Simulation summary

crystal	symmetry	case	theory	remark	result	measured
Hf2GeO6	P-3m1	-	DFT (PBE)	-	mean electron effective mass 0.82 m_e	-
MoW3	Fm-3m	on the lattice of TaW3	PW91	-	theoretical band gap 0.0 eV	-
HISe2Y2	Pmm2, no. 25	(010)-plane biaxial strain: +3%	DFT (PBEsol)	-	longest distance from I to its first shell of neighbours 2.998 Å; strain normal to the (010) plane -0.639 %	-
Cr2O14Sr5V3	P1, no. 1	-	DFT (r2SCAN)	-	largest spin moment on one atom 2.880 μB	-
GeMgO3	I4/mcm, no. 140	-	HSE06@PBE	-	theoretical band gap 3.7 eV	GeMgO3 (Pbca): optical gap = 5.68 eV (polycrystal, 295 K, diffuse reflectance)
NbO2	R-3m, no. 166	-	r2SCAN+rVV10	-	volume 12 Å³/atom	NbO2 (I41/a): volume = 11.68 Å³/atom (diffraction)
Ga2AlSb3	I-4m2	-	GW (G0W0 from PBE)	-	theoretical band gap 1.1 eV	-
FGdO	Fddd, no. 70	-	PBE+U	-	volume 16 Å³/atom	-
AlMo6Ti	Pm-3, no. 200	-	DFT (PBE)	-	density of states within about 0.2 eV of the Fermi level 0.718 states/eV per atom	-
CoRu3Si8	R-3m, no. 166	-	DFT (PBE)	-	density of states within about 0.4 eV of the Fermi level 0.425 states/eV per atom	-
NbO5Ta	Pmn21, no. 31	-	DFT (PBEsol)	-	lattice constant a 3.834 Å; lattice constant b 3.901 Å; lattice constant c 12.96 Å; density 6.066 g/cm³; mean distance to the nearest neighbour 1.885 Å; shortest distance from Nb to its first shell of neighbours 1.802 Å	-
As3Ga4P	Amm2, no. 38	at the lattice parameters of In4PAs3	GFN1-xTB (tight binding)	-	lowest optical phonon at the zone centre (negative if imaginary) 58.12 cm⁻¹	-
Ni2Si	P63/mmc, no. 194	at the lattice parameters of Ni2Ge	DFT (LDA)	-	net magnetic moment 0.0 μB/atom	-
HfO8Zr3	Amm2, no. 38	-1.5% (001) biaxial strain, out-of-plane dimension fixed	DFT (PBE)	-	mean distance to the nearest neighbour 2.062 Å; shortest distance from Hf to its first shell of neighbours 2.052 Å; longest distance from Hf to its first shell of neighbours 2.055 Å	-
S3W	P-421m, no. 113	-	hybrid DFT (HSE06)	-	theoretical smallest direct gap 1.863 eV	-
Mg3CdO4	C2/m	on the lattice of Mg3ZnO4	DFT (PBEsol)	-	mean distance to the nearest neighbour 2.054 Å; mean distance from the Cd site to its 6 nearest neighbours 2.230 Å	-
BiLi6O6Rb	R-3m, no. 166	at the lattice parameters of KLi6BiO6	mBJ	doubtful	hole mass (harmonic mean over directions) 1.587 m_e	-
As4Ga3In	P-4m2, no. 115	-	DFT (PBE)	-	theoretical band gap 0.2 eV	In0.25Ga0.75As (alloy, F-43m): band gap = 1.18 eV (film, strained on GaAs, optical measurement)
BiPd	P21/c, no. 14	-	DFT (PBE)	-	density of states within about 0.4 eV of the Fermi level 0.469 states/eV per atom; energy relative to the Cmc21 structure -3.85 meV/atom	-
Ga2AlN3	P3m1	-	DFT (LDA)	-	lattice constant a 3.129 Å; lattice constant c 7.661 Å; density 5.328 g/cm³; mean distance to the nearest neighbour 1.904 Å	-
Cs2LiInCl6	R-3m	-1.6% biaxial strain in the (0001) plane	PET-OMAD-S+D3(BJ) (machine-learned potential)	-	volume 25 Å³/atom	unstrained Cs2LiInCl6 (R-3m): volume = 28.02 Å³/atom (diffraction)
CrPS4	C2/m, no. 12	-2.25% (001) biaxial strain, out-of-plane dimension fixed	DFT (r2SCAN)	-	net magnetic moment 0.5 μB/atom	-
PrFe2GaBi	I4mm	-	DFT (LDA)	-	formation energy -0.2 eV/atom	-
BaSrHfTiO6	F-43m	-1.5% biaxial strain in the (001) plane	mBJ	-	theoretical band gap 3.6 eV	-
Ag2ZnO2	P21/c	-1% biaxial strain in the (100) plane	PET-OMat-S (machine-learned potential)	-	energy relative to the unstrained cell 1.019 meV/atom; mean in-plane stress, positive in tension -1.065 GPa	-
Li2NbO6Ta	P4/m, no. 83	at a pressure of 20 GPa	MACE-MPA-0 (machine-learned potential)	-	volume 11 Å³/atom	-
Fe7Mo	P-6m2, no. 187	at a pressure of 4 GPa	DFT (PBEsol)	-	density of states within about 0.2 eV of the Fermi level 1.150 states/eV per atom	-
O2SnZn	I4mm, no. 107	-	DFT (PBE)	-	volume 16 Å³/atom	-
Zn4Te2SSe	Amm2	at 6 GPa	HSE06@PBE	-	theoretical smallest direct gap 1.926 eV	-
NdO3Ru	Pm-3m, no. 221	-	DFT (PBE)	-	density 7.857 g/cm³; mean distance to the nearest neighbour 2.143 Å; lattice constant a 3.958 Å; mean distance from the Ru site to its 6 nearest neighbours 1.979 Å	-
Au3La	Fm-3m, no. 225	-	vdW-DF-cx	-	volume 22 Å³/atom	-
Al10CoMo	R-3, no. 148	(0001)-plane biaxial strain: +1.6%	DFT (PBEsol)	-	volume 15 Å³/atom	-